Q: What does optPBE-vdW give for a 2D slab of tantalum tin platinum selenide TaSnPt₂Se₈ (Pm) (2-layer)?
A: The work function is 5.3 eV.

Task: estimate the r²SCAN+rVV10 result for Pb substituting for Zr in ZrNb2CN2 (P-3m1) (1 in 4).
Answer: density of states within about 0.4 eV of the Fermi level 0.334 states/eV per atom

Q: What does PET-MAD-S 1.6 (machine-learned potential) give for the Mg-Au compound Mg₂Au (C2/m)?
A: The volume is 19 Å³ per atom.
When Mg2Au (Pnma) is measured, the volume is 18.99 Å³/atom (diffraction).

Q: What does r²SCAN give for Te substituting for Se (next to 1 Au and 3 Ni) in AuNi5Se8 (I-4m2) (1 in 16)?
A: The lattice constant a is 7.194 Å, the lattice constant c is 10.18 Å, the mean distance from the doped site to its 4 nearest neighbours is 2.542 Å and the change in volume per atom is 1.458 %.

Task: estimate the HSE03 result for a (110) slab of FeB-type ZrSi (slab thickness = 5.0 Å).
Answer: work function 4.1 eV

Q: What does HISS give for Pb₃SSe₂ (C2/m)?
A: The volume is 28 Å³ per atom.

Task: estimate the r²SCAN result for a neutral vacant Pd site in Sc-Rh-Pd-Ga compound Sc₃RhPd₂Ga₃ (P-62m) (pure-element reservoirs, 27-atom supercell).
Answer: formation energy 2.2 eV

Q: What does r²SCAN+SOC give for SrCa2Pd2 (P4/mbm)?
A: The formation energy is -0.5 eV per atom.

Q: What does vdW-DF-C09 give for the calcium magnesium tin oxide CaMgSn₂O₆ (R3)?
A: The formation energy is -2.4 eV per atom.

Q: What does GGA-PBEsol give for a neutral Rh-on-Hf antisite in Hf-Rh-Ga compound HfRh₆Ga (P4/mmm) (periodic cell with 32 atoms)?
A: The density of states within about 0.4 eV of the Fermi level is 0.950 states/eV per atom.

Q: What does r²SCAN-L give for Hf substituting for V in D022 VPt3 (I4/mmm) (1 in 9) (remark: doubtful: it includes the strain energy of another functional's geometry)?
A: The substitution energy is -2.0 eV.

Q: What does PET-OMat-S (machine-learned potential) give for the (001) surface of SiSn (I213) (7.1 Å film, hydrogen-capped)?
A: The surface energy relative to the bulk and H2 molecules is 0.028 J/m².

Q: What does GGA-PBEsol give for a (010) slab of platinum palladium silicide PtPdSi₂ (P2₁/m) (slab thickness = 7.1 Å)?
A: The density of states within about 0.2 eV of the Fermi level is 0.364 states/eV per atom.

Task: estimate the HSE result for a neutral Al-on-Nb antisite (14-fold site) in Nb-Ru-Al compound Nb₃Ru₄Al (P4/mmm) (pure-element reservoirs, 32-atom supercell) (remark: doubtful: it includes the strain energy of another functional's geometry).
Answer: formation energy -1.5 eV

Task: estimate the r²SCAN result for Ca incorporated on the Mg sublattice (next to 12 Mg) in Mg-Au compound Mg₇Au (Fm-3m) (1 of 56 replaced) (remark: doubtful).
Answer: density of states within about 0.4 eV of the Fermi level 0.447 states/eV per atom

Task: estimate the optB88-vdW result for a neutral Pt-on-Te antisite in titanium platinum telluride Ti₆PtTe₂ (P-62m) (pure-element reservoirs, 27-atom supercell) (remark: doubtful: it includes the strain energy of another functional's geometry).
Answer: formation energy -0.6 eV